Compound & Space group & Theory & Bulk modulus B$_0$ [GPa] & experiment \\
\hline
B2 nickel monoaluminide & - & DFT-PBE & 156 & bulk modulus 158 GPa \\
silver & Fm$\bar{3}$m & DFT-PBE & 91 & bulk modulus 100 GPa (approximate value) \\
Ge$_5$Si & P$\bar{3}$m1 & GFN1-xTB (tight binding) & 70 & - \\
Al$_3$AsP$_2$ & Imm2 & DFT-PBEsol & 82 & - \\
Ba3ZrSn2O9 & Cmmm & rigid-ion Morse (force field) & 162 & - \\
CrSi2 & I4/mmm & MACE-MPA-0 (machine-learned potential) & 208 & CrSi2 (P6222): bulk modulus 172 GPa (single crystal) \\
MoN$_3$TaW & P$\bar{6}$m2 & PET-OMAD-S (machine-learned potential) & 336 & - \\
PbBi & P-6m2 & PBE+D3 & 48 & - \\
Ba$_4$CdO$_5$ & I4/mmm & SevenNet-0 (machine-learned potential) & 54 & - \\
FeNi$_5$ & P$\bar{3}$m1 & EAM (force field) & 200 & - \\
rock-salt YSb & Fm-3m & DFT-PBE & 61 & bulk modulus 66 GPa (NaCl type) \\
Br$_3$F$_3$La$_2$ & P$\bar{6}$ & PET-MAD-S 1.6 (machine-learned potential) & 58 & - \\